Computed values

formula	space group	case	method	remark	result	measured
orthorhombic ScCd₂	Cmcm, No. 63	-	r²SCAN	-	specific surface energy of the easiest face in its most favourable termination 0.76 J m⁻²	-
tetragonal MgZr₄N₅ (001)	I4/m, No. 87	-	r²SCAN	on (001), next to N and Zr	kinetic barrier to dissociation of surface-bound H₂ with the r2SCAN meta-GGA 0.64 eV; dissociative adsorption barrier of gas-phase H₂ (r2SCAN) 0.54 eV; r²SCAN co-adsorption energy of adjacent H₂ fragments 0.35 eV; transition-state energy E_TS for dissociative adsorption of H₂ (r²SCAN) 0.54 eV	-
FeCo4	I4/m	(121) surface, slab: large	RPBE	-	DFT (RPBE) adsorption energy for H* -0.47 eV; DFT (RPBE) adsorption energy for N* -0.31 eV; ΔE_H* − ΔE_N* (RPBE) -0.162 eV	-
ScZr2N3	Immm	-	r²SCAN	-	density 6.31 g/cm³; energy above the convex hull of competing phases 2 meV/atom; cohesive energy E_c 7.01 eV atom⁻¹; electronic DOS g(E_F) 0.26 per eV per atom	-
orthorhombic AgAlTeS	I2₁2₁2₁, No. 24	-	r²SCAN	-	computed bandgap energy 1.5 eV	-
Ba7PbAs16S32	P1	-	HSEsol	-	computed E_g^SOC 2.54 eV; density 3.85 g/cm³; energy above the convex hull of competing phases 54 meV/atom	-
tetragonal SrV₄O₉	P4/n, No. 85	-	HSE	-	net magnetic moment μ 0.0 μB/atom	-
tetragonal Mo₂Si	I4/mcm, No. 140	Sᵢ center	r²SCAN	-	S binding energy (one added atom) -3.03 eV; volume change on inserting one S atom 18.1 Å^3; change in total magnetic moment of the cell on adding one S atom 0.00 μB	-
orthorhombic Ti₂Zn₂Al	Cmmm, No. 65	-	r²SCAN	-	density 5.46 g/cm³; energy above the convex hull of competing phases 21 meV/atom; cohesive energy E_c 3.51 eV atom⁻¹; electronic DOS g(E_F) 0.46 per eV per atom	-
beta-iron(II) molybdate	-	-	r2SCAN+U+rVV10	-	formation enthalpy -1.8 eV atom⁻¹	formation enthalpy -1060 kJ/mol (298 K, Kubaschewski's thermochemical tables)
tetragonal Be₈GaSn₇As₁₆	I-4, No. 82	-	r2SCANh	-	density 5.18 g/cm³; energy above the convex hull of competing phases 16 meV/atom	-
tetragonal NbNi₁₂Sn₃	P4/mmm, No. 123	-	r²SCAN	-	K_0 196 GPa	-
tetragonal ordered AgHg₀.₁₂₅Zn₁.₈₇₅BO₄	I-4, No. 82	-	r2SCANh	-	average volume per atom 10 Å^3/atom	-
KLi3Al4Se6	C2/m	(001) surface	r2SCAN+rVV10	may be polar	surface energy per unit area 1.2 J m⁻²	-
tetragonal CaCu₂Sn₂ (201)	P4/nmm, No. 129	-	r²SCAN	-	surface energy per unit area 0.9 J m⁻²	-
kappa-Hf₉Mo₄Si (10-11)	-	-	r²SCAN	-	work function 3.9 eV	-
orthorhombic PtGeS	Pca2₁, No. 29	neutral Va_Pt center	r²SCAN	-	change in total cell magnetization due to one vacancy 0.00 μB	-
monoclinic In₃₁RuTe₁₆S₃₂ (11-1)	Cm, No. 8	-	r2SCAN+rVV10	-	surface energy per unit area 0.5 J m⁻²	-
MgPd7Se16O40	P-1	-	HSE06+D3	-	computed E_g^SOC 3.06 eV; density 4.86 g/cm³; energy above the convex hull of competing phases 12 meV/atom	-
monoclinic Ac₂RuO₆	P2₁/c, No. 14	-	r²SCAN	-	K_0 77 GPa	-
rhombohedral La₂MgMnO₆	R-3, No. 148	-	HSE	-	computed minimum vertical gap between the valence and conduction bands 4.38 eV	-
cubic ordered InAs₀.₂₅P₀.₇₅	P-43m, No. 215	Liᵢ center	the study of a defect (r2SCAN+rVV10, against HSE06's band edges)	-	formation energy of the defect with the Fermi level at mid-gap, under growth conditions that favour it -0.05 eV; energy to form the interstitial from its elemental reservoir at a mid-gap Fermi level -0.98 eV	-
rhombohedral In₂Te₂Se	R-3m, No. 166	-	r2SCAN+rVV10	-	area-normalized exfoliation energy 18.8 meV/Å^2; depth of the highest occupied state below the vacuum level in an isolated layer 5.562 eV; 2D magnetization M_2D of a freestanding layer 0 μB per nm²; computed band gap increase from bulk to freestanding monolayer 0.00 eV; vacuum potential step across an isolated monolayer 0.00 eV	-
tetragonal CaPd₂O₄	I4₁/a, No. 88	-	r²SCAN	-	rigidity modulus 35 GPa; Young's modulus 94 GPa	-
cubic HgS₂	Pa-3, No. 205	-	HSE	-	computed minimum vertical gap between the valence and conduction bands 0.81 eV; computed E_g^SOC 0.64 eV; density 6.61 g/cm³; energy above the convex hull of competing phases 162 meV/atom	-
orthorhombic YAlGeO₅	Pbam, No. 55	-	r²SCAN	-	average volume per atom 11 Å^3/atom	-
tetragonal Zn₅In₂Te₈	I-4m2, No. 119	-	HSE	-	computed minimum vertical gap between the valence and conduction bands 1.48 eV	-
tetragonal ZrZn₂Sn (111)	P4/mmm, No. 123	-	RPBE	-	ΔE_ads of undissociated H₂O at the RPBE level -0.45 eV	-
tetragonal CrSnSbO₆	P4₂nm, No. 102	-	r2SCAN+U	-	rigidity modulus 110 GPa; Young's modulus 283 GPa	-
rhombohedral CdGa₄As₄Se	R3m, No. 160	-	DD-r2SCANH with spin-orbit coupling	-	computed bandgap energy 1.1 eV	-
tetragonal Ba₂MoO₄ (001)	I4/mmm, No. 139	-	the study of adsorption in HSE06 (starting from r2SCAN's structures)	-	ΔE_ads(CO) at the HSE06 level -0.69 eV	-
LiV2N3	Cmcm	-	r²SCAN	-	formation enthalpy -1.1 eV atom⁻¹	-